Task: estimate the SevenNet-l3i5 (machine-learned potential) result for Cs2NaInCl4 (P2/m, monoclinic).
Answer: volume 36 Å³ per atom

Task: estimate the DFT-LDA result for TiMoS3Te (P3m1, trigonal) (at 4 GPa) (remark: doubtful).
Answer: volume 18 Å³ per atom

Task: estimate the HSE06 hybrid DFT result for Cu3Sn (Pm-3m).
Answer: volume 14 Å³ per atom
In experiments on Cu3Sn (Cmcm), the volume is 14.29 Å³/atom (293 K, diffraction).

Task: estimate the DFT-LDA result for Cs2SiF6 (Fm-3m).
Answer: volume 18 Å³ per atom
When it is measured, the volume is 19.52 Å³/atom (diffraction).